Simulation summary

| Formula | Space group | System | Theory | Result | measured |
|---|---|---|---|---|---|
| rhombohedral Au5Ag2 | R-3m | +1.5% biaxial strain in the (0001) plane, other dimensions held | r²SCAN+rVV10 | theoretical band-gap energy 0.00 eV | - |
| tetragonal CuMnSb | I-4m2 | +2% biaxial strain in the (001) plane | rSCAN | near-Fermi-level density of states (DOS, window half-width ≈ 0.4 eV) 0.192 states/eV per atom; maximum spin magnetic moment on a single atom 4.224 Bohr magnetons | unstrained CuMnSb (F-43m): ordered moment = 3.4 μB (for Mn, 10 K, time-of-flight neutron powder diffraction refinement) |